{"formula": "hexagonal La2O2S", "case": "-0.75% (0001) biaxial strain", "xc": "MACE-MPA-0 (machine-learned potential)", "volume [Å³/atom]": 19.7, "lab value": "unstrained La2O2S (P-3m1): volume 19.70 Å³/atom (diffraction)"}
{"formula": "GaScN2", "sg": "P4/mmm", "xc": "PW91", "elastic constant C44 [GPa]": 151.2}
{"formula": "CdSnS2", "sg": "P4/mmm", "case": "+3% [100] uniaxial strain", "xc": "PBEsol", "calculated band gap [eV]": 0.00}
{"formula": "GeHf2O6", "sg": "C2", "case": "+3.6% equibiaxial strain in (100), other strain components zero", "xc": "PBE", "electron effective mass [m_e]": 0.65}
{"formula": "Ga2NAs", "sg": "Cm", "case": "+1% equibiaxial strain in (001), other strain components zero", "xc": "MACE-MPA-0 (machine-learned potential)", "energy relative to the unstrained cell [meV/atom]": 1.499, "mean in-plane stress, positive in tension [GPa]": 1.374}
{"formula": "LiNa5Se6", "sg": "P-62m", "case": "-0.8% [001] uniaxial strain", "xc": "PBEsol", "volume [Å³/atom]": 24.3}
{"formula": "CaSrO2", "sg": "R-3m", "case": "under 4 GPa pressure", "xc": "PBE", "volume [Å³/atom]": 15.2}
{"formula": "Pb5Se3Te2", "sg": "C2/m", "case": "-0.5% (001) biaxial strain", "xc": "GFN1-xTB (tight binding)", "energy relative to the unstrained cell [meV/atom]": 0.592, "mean in-plane stress, positive in tension [GPa]": -0.686}
{"formula": "ZnMgTe2", "sg": "Cm", "xc": "PBE", "density [g/cm³]": 4.499, "mean distance to the nearest neighbour [Å]": 2.709}
{"formula": "Pd2La", "sg": "P6/mmm", "case": "-2% (0001) biaxial strain", "xc": "PBEsol", "density of states within about 0.2 eV of the Fermi level [states/eV per atom]": 0.679, "mean Fermi velocity [10⁵ m/s]": 3.910, "mean in-plane stress, positive in tension [GPa]": -4.136}
{"formula": "BiSb3Te6", "sg": "Cm", "case": "+2% equibiaxial strain in (001), other strain components zero", "xc": "PBE+D3(BJ)", "energy relative to the unstrained cell [meV/atom]": 5.961, "mean in-plane stress, positive in tension [GPa]": 1.430}
{"formula": "cubic BiRb3", "case": "+1.6% strain along [110], no Poisson relaxation", "xc": "r2SCAN", "mean distance to the nearest neighbour [Å]": 3.897, "shortest distance from Rb to its first shell of neighbours [Å]": 3.896, "longest distance from Rb to its first shell of neighbours [Å]": 3.944}